{"formula": "LiO", "sg": "P4_2/mnm", "case": "P = 6 GPa", "expt.": "LiO (P63/mmc) at ambient pressure: optical gap 3.0 eV (powder, 295 K, UV/Vis diffuse reflectance)", "xc": "HSE06 hybrid DFT", "theoretical VBM–CBM gap [eV]": 5.5}
{"formula": "ordered Cd0.25Mg0.75O", "sg": "P-4m2", "xc": "DFT (PBEsol)", "theoretical VBM–CBM gap [eV]": 1.7}